Computed values

## tetragonal KPrTe4 (potassium praseodymium telluride) (P4/nbm, no. 125)
DFT-PBEsol results
remark: doubtful: differences from other cells or methods may come from unequal k-meshes, smearings or other settings
spin polarisation near the Fermi level: 90.86 %

## rhombohedral CuNi2TeO6 (R3, no. 146), Li at the Cu position, 1 in 4
DFT-r2SCAN results
remark: doubtful
spin polarisation near the Fermi level: -63.09 %
net spin moment of the cell: 4 μB
largest spin moment on one atom: 1.661 μB

## FeSi-type PdAl, vanadium at the Pd position, 3.12% V
DFT-r2SCAN results
spin polarisation near the Fermi level: 7.79 %
net spin moment of the cell: 3.328 μB
largest spin moment on one atom: 2.531 μB

## triclinic Cu3Nb2O8 (copper niobium oxide) (P-1, no. 2)
DFT-PBEsol results
remark: not the ground state
spin polarisation near the Fermi level: -8.49 %
largest spin moment on one atom: 0.541 μB
observed: ordered moment = 0.89 μB (triclinic, polar helicoidal magnetic phase, powder, for Cu, 1.6 K)